Computed values

freestanding AlN thin film with (0001) orientation and 6 cation layers derived from the wurtzite structure (P63mc), cell: 2×2, cell area: 33 Å², adsorbates per cell: 3 × (F⁻ on positive face + H⁺ on negative face) | one-shot HSE06 on r²SCAN+rVV10 orbitals and geometries (remark: not checked against measurements; sensitive to the arrangement of H; the k-mesh can miss a band edge) | electron affinity of the P+ face measured from the bulk EC 4.60 eV | bulk-referenced electron affinity (negative polarization face) -0.78 eV
Al1 Cu3 (Pmmn, no. 59), Al_Cu–V_Cu defect complex, cell chosen so that a < b | DFT (PBEsol) (remark: the same calculation in r2SCAN missed its lab check on diffusion in compounds; a lower path may exist) | migration barrier along the a axis 0.85 eV | Ea for diffusion ∥ a, including the formation energy, stoichiometric material at 300 °C 2.21 eV | diffusion barrier along [100] with the lowest metastable state along the pathway as the energy zero 0.77 eV | migration barrier along b 0.82 eV | b-axis diffusion activation energy, E_f + Em, stoichiometric crystal at 300 °C 2.18 eV | diffusion barrier along [010] with the lowest metastable state along the pathway as the energy zero 0.74 eV
alpha-quartz SiO₂ (P3₂21, no. 154), Hᵢ-As_Si pair, charge 0, C1 symmetry, local vibrational mode: the 2nd highest of 4, in a phonon gap | PBEsol at r²SCAN's lattice (remark: its lab check passed, but had no case like this) | harm. freq. 1015 1/cm
clean buckled-dimer Si(100)-p(2×2), reaction SiMe3Cl → SiMe3* + Cl* (dissociative adsorption), cell cross-section 1.18 nm² parallel to the surface | transition-state theory on rev-vdW-DF2//r²SCAN+rVV10 (remark: r2SCAN+rVV10 missed its lab check on barriers) | log10 of the number of barrier crossings per second per free site from the gas at 1 Torr, 100 °C 3.2 | log10 of the number of barrier crossings per second per free site from the gas at 1 Torr, 200 °C 2.5 | log10 of the number of barrier crossings per second per free site from the gas at 1 Torr, 300 °C 2.1 | log10 of the number of barrier crossings per second per free site from the gas at 1 Torr, 400 °C 1.9 | base-10 logarithm of the rate constant (s⁻¹) at 100 °C, with the adsorbed state as the initial state 6.8 | base-10 logarithm of the rate constant (s⁻¹) at 200 °C, with the adsorbed state as the initial state 7.9
gaseous HfCpF, name: (cyclopentadienyl)fluorohafnium | ωB97X-D3(BJ) | shortest Hf–C bond length (central atom to ligand) 2.507 Å | maximum Hf–C distance (central atom to ligand) 2.539 Å | r(Hf-F) 1.926 Å | ∠Cp–Hf–F 179 degrees
organosilicate glass (SiCOH) with CH3/Si = 1/3 (Si₃₀C₁₀O₅₅H₃₀ model), reaction Si-CH3 + H2O → Si-OH + CH4 of one molecule with one Si-CH3 bond, single typical site: bond length 1.83 Å, Si under attack with 3 O and 1 C neighbors, departing C with 3 H and 1 Si neighbors and angles to the bond of 110°, 111° and 111° | rev-vdW-DF2 on r²SCAN+rVV10 geometries (remark: barely checked against measurements; the glass is a bond-switching model; probably about 0.2 eV too low, to judge by coupled cluster on molecules) | transition-state energy relative to the gas-phase molecule and pristine glass 1.67 eV | transition-state energy above the molecule's lowest state beside the bond 2.13 eV
one Mo atom on free-standing monolayer 1H-MoSe2 with two neighbouring empty Se columns | RPBE on r²SCAN+rVV10 geometries (remark: the same calculation in r2SCAN+rVV10 missed its lab check) | Eb at the lowest-energy site, relative to the free atom (positive = bound) 4.46 eV | relative energy of the permeation transition state (reference: isolated atom) -3.61 eV | energy relative to an adatom on the pristine sheet at its deepest site -3.99 eV | energy difference between the penetration transition state and an adatom on the pristine sheet, positive if the transition state is higher -3.14 eV
non-crystalline In–Ga–Zn oxide with [In]:[Ga]:[Zn] = 1:3:2, O atom (bonded to 1 In and 2 Ga; 3.90 Å from the defect) at interstitial H (charge -1; as a hydroxyl; nearest metals Ga at 2.4 Å, Zn at 2.5 Å, Zn at 2.5 Å, Zn at 2.7 Å and Ga at 2.7 Å) | LAK on r²SCAN geometries (remark: such values missed their lab check; a learned potential made the glass; metals trap two of the electrons, and in HSE06 such forms are almost never as stable as charge +1; includes a lasting rearrangement of the glass) | ¹⁷O C_Q 5.39 MHz
stack of HfO2 on In-terminated InP(001), interface 2, the lower cation-terminated (001) face of InP against HfO2 | TASK (remark: one small model of the interface; the same calculation in HSE06 missed its lab check) | valence-band offset between InP and amorphous HfO₂, positive when the InP VBM is higher 1.13 eV | CBO, CBM of a-HfO₂ minus CBM of InP 2.40 eV
free pair of neutral beryllium and rhodium atoms, classical trajectories on the repulsive branch of the lowest potential curve found, at the stated c.m. energy | scalar-relativistic PBE0 (remark: not checked against measurements) | transport cross section at 100 eV 2.13 Å² | transport cross section at 300 eV 1.19 Å² | transport cross section at 1000 eV 0.537 Å² | transport cross section at 3000 eV 0.226 Å²
wurtzite GaN (P63mc), Sb on N's site, charge +2, spin 1, about C1 symmetry, nucleus: Ga with 3 N at 1.89 to 1.92 Å and 1 Sb at 2.47 Å, 2.47 Å from the atom with the most spin | PBEsol on HSE06 geometries (remark: the ground state is unsure) | e²qQ/h for ⁶⁹Ga 39.7 MHz | Voronoi atomic spin population ρ 0.062 electrons
Sn-doped orthorhombic Pbcn ZrO₂ with 18.8% of cation sites doped, zero pressure, one Zr₂₆Sn₆O₆₄ SQS | r²SCAN+rVV10 | effective coordination number of tin 5.9 | mean bond length at Sn sites 2.068 Å | effective coordination number of zirconium 5.8 | mean bond length at Zr sites 2.095 Å | effective coordination number of oxygen 2.9 | mean bond length at O sites 2.089 Å
complex of TaH(CH₃)₂Cl₂ with BH₂CH₃ formed when Ta(CH₃)₃Cl₂ and BH₃ exchange ligands in the gas phase, in the singlet electronic state | ωB97M-V//ωB97X-D3(BJ) (remark: not checked against measurements) | H − H(separated reactants) at 298 K -146.6 kJ/mol
Ba₃Ti₂O₇ in the Ruddlesden-Popper structure, (001) film at 0% biaxial strain, space group Fmm2, the ideal Ruddlesden-Popper cell's axes a ≤ b, single domain at 0 K and fixed strain | r²SCAN+rVV10 with PBEsol's Born charges and ε∞ (remark: this method missed its lab check; functionals disagree on how polar it is; the cell is polar, so this may be a frozen ferroelectric's response) | through-thickness large-signal dielectric constant κ for a ±1 MV/cm field swing 27.6 | electric-field-induced polarisation normal to the film plane at 1 MV/cm 2.35 μC cm⁻² | energy stored per unit volume at a through-thickness field of 1 MV/cm 1.18 J/cm³
aqueous conversion of [Zn(C3H3O4)(H2O)5]⁺ (octahedral, singlet, ligand bound by 1 carboxyl O, protonated at carboxyl O) to [Zn(C3H3O4)(H2O)3]⁺ (trigonal bipyramidal, singlet, ligand bound by 2 carboxyl O, protonated at carboxyl O), balanced by liquid water; ligand, in any protonation state: malonate | LC-ωPBE-D3(BJ)/SMD//B3LYP-D4 with no outer waters (remark: not checked against measurements) | standard Gibbs energy change (ΔG°, 25 °C) -3.3 kJ/mol
Si dangling bond back-bonded to three O atoms near the Si(001)/SiO₂ interface, model 4, 3.3 Å into the amorphous SiO2 from interface 1, total charge 0, reaction: Si• + H2 → Si-H + H | HISS (remark: one path at one site in one model; the products have a lower arrangement; the same calculation in HSE06 missed its lab check) | energy of the final state with respect to the neutral dangling bond plus free H₂ 0.29 eV
Ta(NtBu)(NEt2)3 adsorbed on hydroxylated monoclinic HfO2(-111), with 2.3 terminal OH and 2.3 bridging OH per nm², associative (non-dissociative) adsorption at 0.57 nm⁻² | rev-vdW-DF2//r²SCAN+rVV10 (remark: not checked against measurements; at best metastable, as a reacted form is lower in r2SCAN+rVV10) | E_ads (negative for stable adsorption) -1.18 eV
Li2 Sb1 (P6̄2c, no. 190), relaxed using the r2SCAN functional | r²SCAN + Boltzmann transport with a constant mean free path (remark: this method missed its lab check; a component's sign depends on the scattering that is assumed; may not be converged; so anisotropic that a polycrystal's value can lie far from the mean) | ordinary RH at 295 K (H ∥ a, low-field limit, negative if electron-like) 28.4 ×10⁻¹⁰ m³/C | ordinary Hall resistivity per unit field ρH/B at 295 K for weak B along c (negative for electron-like conduction) -34.4 ×10⁻¹⁰ m³/C | direction-averaged ordinary low-field Hall coefficient RH at 295 K (negative for electrons) 7.49 ×10⁻¹⁰ m³/C
gaseous YH2(OH), name: dihydrido(hydroxo)yttrium | B2GP-PLYP-D3(BJ)//ωB97X-D3(BJ) (remark: not checked against measurements) | IE_v 8.97 eV | adiabatic ionization potential with rearrangement of the cation 6.96 eV | electron affinity (vertical) 0.36 eV | adiabatic electron affinity 0.66 eV | vertical photodetachment energy of the anion 0.80 eV
non-crystalline In–Ga–Zn oxide with [In]:[Ga]:[Zn] = 1:1:2, O atom (bonded to 1 Ga and 2 Zn; 3.94 Å from the defect) at an O vacancy holding one H (charge -1; as H on metal; the missing O was bonded to 1 In, 1 Ga and 2 Zn; nearest metals Zn at 2.1 Å, In at 2.3 Å, Zn at 2.3 Å, Ga at 2.5 Å and Ga at 3.4 Å) | DFT (r2SCAN) (remark: such values missed their lab check; a learned potential made the glass; metals trap two of the electrons, and in HSE06 such forms are almost never as stable as charge +1; includes a lasting rearrangement of the glass) | ¹⁷O C_Q 5.39 MHz | asymmetry ηQ of the quadrupole coupling tensor 0.23
Hf₀.₅Zr₀.₅O₂ (polar orthorhombic, Pca2_1) co-doped with Gd on 12.5% and Si on 6.25% of cation sites, with charge-compensating vacancies on 3.12% of the O sublattice, stress-free, one Hf₁₃Zr₁₃Gd₄Si₂O₆₂ SQS, homogeneous ferroelectric reversal, oxygen shifting across the cation planes via the Pbcm phase | DFT (PBEsol) (remark: the same calculation in r2SCAN+rVV10 missed its lab check; a more distorted form of the stress-free polar phase is lower; real films switch at far lower fields) | Ec (intrinsic, max. path slope, forward) 21.7 MV/cm | intrinsic coercive field from the maximum slope of the switching path, backward 27.2 MV/cm
nitrogen incorporated in place of oxygen in an amorphous oxide of In, Ga and Zn in the atomic ratio 3:1:1, at an O position whose bonds measured 1.85 and 1.95 Å to Ga and 2.16 Å to In before the defect was introduced | DFT (r2SCAN) (remark: a learned potential made the glass; not checked against measurements, and a related check on crystals missed; one site in one model; in a larger cell the conduction band may take its electrons) | energy of reaction of ½N₂ with the oxygen vacancy of charge 0 to give a filled site of charge -1 (Fermi level at the bottom of the conduction band, negative if energetically favourable) 0.92 eV | energy of reaction of ½N₂ with the oxygen vacancy of charge +2 to give a filled site of charge -1 (Fermi level at the bottom of the conduction band, negative if energetically favourable) 3.55 eV
AlB2-type ScB2 (P6/mmm) | DFT (PBEsol) | unit-cell parameter a 3.125 Å | lattice parameter c 3.486 Å [expt.: a = 3.142, c = 3.508 Å (single crystal, 213 K, single-crystal X-ray diffraction)]
lone molybdenum adatom on Mo(211) | RPBE (remark: the same calculation in r2SCAN+rVV10 missed its lab check on barriers) | adatom migration barrier for hopping in the most favourable direction 0.606 eV | activation energy for adatom hopping in the second easiest direction 2.087 eV | exchange-mechanism migration barrier of the adatom at the surface 1.103 eV